DFT results

With DFT (r2SCAN), we obtain for Pd3Al (Pm-3m) a D(E) averaged from about 0.2 eV below to about 0.2 eV above EF of 0.754 states/eV per atom and a ⟨vF⟩ of 3.669 10⁵ m/s.

Calculations on GaVC2 (P3m1) (ε_biax = +2.4% in the (0001) plane) with DFT (r2SCAN) yield a D(E) averaged from about 0.2 eV below to about 0.2 eV above EF of 0.276 states/eV per atom.

With PET-OMAD-S (machine-learned potential), we obtain for an isolated sheet of GeSe (both in-plane lattice constants changed by +1.5%) an elastic strain energy of 3.449 meV/atom and a mean in-plane 2D stress (positive = tensile) of 0.877 N/m.

Calculations on InGaO3 (C2/m) (at p = 8 GPa) with mBJ yield a conduction-band effective mass of 0.31 mₑ.

With DFT (PBEsol), we obtain for PbCd2S3 (P1) (remark: doubtful: the cells may differ in a second way, such as a distortion that only some of them made, so their differences needn't come from the stated change) a ΔE relative to the Imm2 configuration of -17.31 meV/atom.

With PET-OMAD-S (machine-learned potential), we obtain for Ba2SbI (P4/mmm) (remark: without LO-TO splitting) a highest Γ-point phonon frequency of 109 cm⁻¹.

Calculations on MgZnSiO4 (C2/m) (-3% uniaxial strain along [010]) with rigid-ion Morse (force field) yield an elastic strain energy of 2.484 meV/atom and a uniaxial tensile stress (negative in compression) of -2.655 GPa.

Calculations on KCuH3 (I4/mcm) (ε_biax = -1.5% in the (001) plane) with DFT (PBE) (remark: without LO-TO splitting) yield a highest Γ-point phonon frequency of 1528 cm⁻¹.

With optB88-vdW, we obtain for Nb2MoRu9 (P4/mmm) a D(E) averaged from about 0.4 eV below to about 0.4 eV above EF of 1.048 states/eV per atom.

Calculations on CuS (P42/mmc) with DFT-LDA yield an elastic constant C44 of -9.07 GPa.

In experiments on unstrained LaGaO3 (Pnma), the band gap is 4.4 eV. Calculations on LaGaO3 (Imma) (ε_biax = -0.75% in the (010) plane) with DFT (PBEsol) yield a computed energy band gap of 3.55 eV.

Calculations on Cs6CoZnCl10 (I-42m) with revPBE yield a maximum spin magnetic moment on a single atom of 2.431 Bohr magnetons.

In the lab, unstrained MnPd (Pm-3m) shows a volume of 15.63 Å³/atom (diffraction). Calculations on B2 MnPd (Pm-3m) (under uniaxial strain of +1% in the [001] direction) with DFT (PBEsol) yield a volume per atom of 14.1 Å3/atom.

With DFT (PBEsol), we obtain for CaMg2As2 (P-3m1) (ε_biax = +0.8% in the (0001) plane) a lowest zone-centre optic mode frequency (negative when imaginary) of 109.3 cm⁻¹ and a direction-averaged optical dielectric constant of 9.198.

Calculations on MnZnTe2 (P-6m2) with DFT (PBEsol) yield a D(E) averaged from about 0.2 eV below to about 0.2 eV above EF of 0.359 states/eV per atom, a ⟨vF⟩ of 2.697 10⁵ m/s, a spin polarization around the Fermi energy of -2.12 % and a maximum spin magnetic moment on a single atom of 4.198 Bohr magnetons.

Calculations on MnCoNi6 (P4/mmm) with MACE-MPA-0 (machine-learned potential) yield a lowest zone-centre optic mode frequency (negative when imaginary) of 143.3 cm⁻¹.

Calculations on In3GaN4 (Pm) (+3.6% shear strain between [010] and [100]) with GFN1-xTB (tight binding) yield an elastic strain energy of 1.760 meV/atom and a shear stress τ of 0.974 GPa.

Experimentally, Zn3V2O8 (Cmce) has a = 6.088, b = 11.489, c = 8.28 Å (single crystal, single-crystal X-ray diffraction, on the paper's own axes). Experimentally, unstrained Zn3V2O8 (Cmce) has a density of 5000 kg/m³. With DFT (r2SCAN), we obtain for α-Zn3V2O8 (ε_biax = +1.6% in the (100) plane) an a-axis length of 5.969 Å, a unit-cell parameter b of 11.75 Å, a unit-cell edge length c of 8.390 Å, a crystallographic density Dx of 4.809 g/cm3, a ⟨dNN⟩ of 1.801 Å and a shortest center-to-vertex distance in the O coordination polyhedron of 1.704 Å.

With PET-OMAD-S+D3(BJ) (machine-learned potential), we obtain for ordered Mo0.25W0.75S2 (Imm2) (under uniaxial strain of -1.2% in the [001] direction) an elastic strain energy of 1.800 meV/atom and a uniaxial tensile stress (negative in compression) of -2.923 GPa.

Calculations on TiIrCo2Si4 (Pm) with DFT (PBEsol) yield a computed energy band gap of 0.00 eV.

Calculations on CdHg5Te6 (C2) with DFT (PBEsol) yield a conduction-band effective mass of 0.37 mₑ.

With DFT (PBEsol), we obtain for MnFePtNi5 (P4/mmm) (-3% biaxial strain in the (100) plane) a volume per atom of 11.1 Å3/atom.

With MS2, we obtain for HfZrCN (P2/m) a D(E) averaged from about 0.2 eV below to about 0.2 eV above EF of 0.243 states/eV per atom.

Calculations on Ru3Pt (P-6m2) (ε_biax = -0.5% in the (0001) plane) with PET-MAD-S 1.6 (machine-learned potential) yield an elastic strain energy of 1.148 meV/atom and an average in-plane stress (tensile positive) of -2.681 GPa.

Calculations on SnZrSe3Te (P21/m) with MS2 yield a D(E) averaged from about 0.4 eV below to about 0.4 eV above EF of 0.234 states/eV per atom.

As measured, HfTiO4 (orthorhombic alpha-PbO2 type, disordered, Pbcn) has a formation enthalpy of -2034 kJ/mol (powder, 298 K, oxide-melt solution calorimetry with tabulated oxide enthalpies). Calculations on HfTiO4 (I-4m2) with DFT (PBE) yield an enthalpy of formation of -3.31 eV per atom.

With r²SCAN+rVV10, we obtain for AlSbSeTe2 (R3m) a computed energy band gap of 0.00 eV.

Calculations on L12 Fe3Ni with revTPSS yield a D(E) averaged from about 0.2 eV below to about 0.2 eV above EF of 1.265 states/eV per atom, a spin polarization around the Fermi energy of -5.67 % and a maximum spin magnetic moment on a single atom of 2.113 Bohr magnetons.

Calculations on B2 HfIr with SevenNet-0 (machine-learned potential) (remark: doubtful: the cell is unstable against strain in DFT) yield an elastic constant C11 of 188.1 GPa, an elastic constant C12 of 220.8 GPa and an elastic constant C44 of 29.21 GPa.

As measured, unstrained NiFe (P4/mmm) has a volume of 11.49 Å³/atom (diffraction). Calculations on L10 NiFe (ε_biax = -2% in the (001) plane) with DFT (PBE) yield a volume per atom of 11.2 Å3/atom.

Calculations on TaSF2 (P4/mmm) ((001) biaxial strain, ε∥ = +2%, ε⊥ = 0) with DFT-LDA yield a D(E) averaged from about 0.2 eV below to about 0.2 eV above EF of 0.461 states/eV per atom, a ⟨vF⟩ of 5.064 10⁵ m/s and an average in-plane stress (tensile positive) of 5.732 GPa.

Calculations on spinel HgCr2S4 (-3% strain along [001], no Poisson relaxation) with PET-OMat-S (machine-learned potential) yield an elastic strain energy of 5.926 meV/atom and a uniaxial tensile stress (negative in compression) of -3.378 GPa.